First-principles data

r²SCAN run on rock-salt lithium hydride (remark: without LO-TO splitting) finished: highest phonon wavenumber at q = 0 (without LO–TO splitting) = 606 cm-1 [measured: highest zone-centre phonon = 592 cm⁻¹ (zone-centre TO phonon)]
GGA-PBEsol run on NbCrN2 (P4/mmm, no. 123) finished: density = 7.432 g/cc, average nearest-neighbour interatomic distance = 2.113 Å, unit-cell edge length a = 3.024 Å, unit-cell parameter c = 4.225 Å, Cr-site bond length averaged over the 6 nearest neighbours = 2.130 Å
GGA-PBE run on NbTiGe2 (Pmmm, no. 47), at the lattice parameters of HfTiGe2 finished: near-Fermi-level density of states (DOS, window half-width ≈ 0.4 eV) = 0.650 states/eV per atom
GGA-PBE run on ordered GeSe0.5S0.5 (P4/mmm, no. 123) finished: lowest optical-branch frequency at the BZ center (negative for an imaginary mode) = -135.3 cm-1